Compound & Symmetry & System & Method & Remark & Result & measured \\
\hline
VNbO$_4$ & P$\bar{4}$m2 & - & DFT (r2SCAN) & doubtful: it includes the strain energy of another functional's geometry & formation energy per atom -2.64 eV/atom & - \\
Mg$_6$S$_4$SeTe & P3m1 & - & PET-OMat-S (machine-learned potential) & - & bulk modulus K 47 GPa & - \\
Li$_4$WO$_4$ & I4/m & - & DFT (PBE) & - & V/N 10.5 Å³ per atom & - \\
La$_2$LuAlO$_6$ & C2/m & - & r²SCAN+rVV10 & - & conduction-band effective mass 1.04 mₑ & - \\
tetragonal tungsten trioxide & P4/nmm & -3% isotropic strain within the (001) plane & DFT (PBE) & - & V/N 14.0 Å³ per atom & unstrained WO3 (P4/nmm): volume 13.83 Å³/atom (diffraction) \\
In$_6$Se$_7$ & P2$_1$/m & +1% uniaxial strain parallel to [100] & PET-OMAD-S (machine-learned potential) & - & V/N 25.4 Å³ per atom & unstrained In6Se7 (P21): volume 25.55 Å³/atom (diffraction) \\
SiGe & C2/m & +0.75% isotropic strain within the (100) plane & Tersoff (force field) & - & strain energy 1.397 meV/atom; mean in-plane stress (negative in compression) 1.388 GPa & - \\
rutile-type silica & - & - & DFT (PBE) & - & formation energy per atom -2.53 eV/atom & formation enthalpy -3.0207 eV/atom (stishovite, 298 K) \\
MgSnN2 & P3m1 & - & PBEsol+D3(BJ) & - & lowest Γ-point phonon frequency excluding acoustic modes (imaginary reported as negative) 124.5 1/cm & - \\
Ga$_2$Al$_3$BN$_6$ & Cm & - & PET-MAD-S 1.6 (machine-learned potential) & - & lowest Γ-point phonon frequency excluding acoustic modes (imaginary reported as negative) -173.7 1/cm & - \\
Ru$_3$PtPdSi$_5$ & P4mm & - & MACE-MPA-0 (machine-learned potential) & - & lowest Γ-point phonon frequency excluding acoustic modes (imaginary reported as negative) -79.91 1/cm & - \\
WC-type tantalum nitride & - & +2.4% isotropic strain within the (0001) plane & MACE-MPA-0 (machine-learned potential) & without LO-TO splitting & maximum zone-center phonon frequency (no LO-TO splitting) 402 1/cm & - \\
aluminum chloride & C2/m & +2% isotropic strain within the (001) plane & PBE+D3(BJ) & without LO-TO splitting & maximum zone-center phonon frequency (no LO-TO splitting) 429 1/cm & - \\
rock-salt zirconium nitride & Fm$\bar{3}$m & -0.8% uniaxial strain parallel to [110] & DFT (PBEsol) & without LO-TO splitting & maximum zone-center phonon frequency (no LO-TO splitting) 507 1/cm & - \\
quartz-type gallium phosphate & - & - & PBE+D3(BJ) & - & calculated band gap E$_g$ 4.33 eV & band gap 7.1 eV \\
In4Se3S & R3m & -1.6% biaxial strain in the (0001) plane & hybrid DFT (HSE06) & - & calculated E$_g$^dir 1.083 eV & - \\
PtPdSi & F$\bar{4}$3m & +3% isotropic strain within the (001) plane & PET-MAD-S 1.6 (machine-learned potential) & - & V/N 15.8 Å³ per atom & - \\
Sc$_2$Ge$_2$Te$_5$ & P$\bar{3}$m1 & (0001) biaxial strain, ε$_∥$ = -2.25%, ε$_⊥$ = 0 & rev-vdW-DF2 & - & calculated band gap E$_g$ 0.38 eV & - \\
SrAgSH & P4/nmm & - & LAK & - & calculated band gap E$_g$ 2.13 eV & - \\
MoPt2-type CrNi$_2$ & - & - & DFT (PBEsol) & - & D(E) averaged from about 0.2 eV below to about 0.2 eV above E$_F$ 0.941 states/eV per atom; mean Fermi speed 2.822 10⁵ m/s & - \\
SiGe$_2$N$_4$ & P2$_1$/m & - & PW91 & - & calculated band gap E$_g$ 2.88 eV & - \\
WMoN2 & Pmm2 & +2% biaxial strain in the (010) plane & DFT (r2SCAN) & - & calculated band gap E$_g$ 0.00 eV & - \\
MnFe$_2$Pd$_4$Ni$_5$ & P4mm & -3.6% isotropic strain within the (110) plane & DFT (PBEsol) & - & D(E) averaged from about 0.4 eV below to about 0.4 eV above E$_F$ 0.859 states/eV per atom; spin polarization near E$_F$ -38.05 %; highest spin moment of any atom 3.432 μB; mean in-plane stress (negative in compression) -13.80 GPa & - \\
HgZnAl$_6$ & P4/mmm & +1.2% isotropic strain within the (110) plane & PET-OMat-S (machine-learned potential) & - & V/N 17.6 Å³ per atom & - \\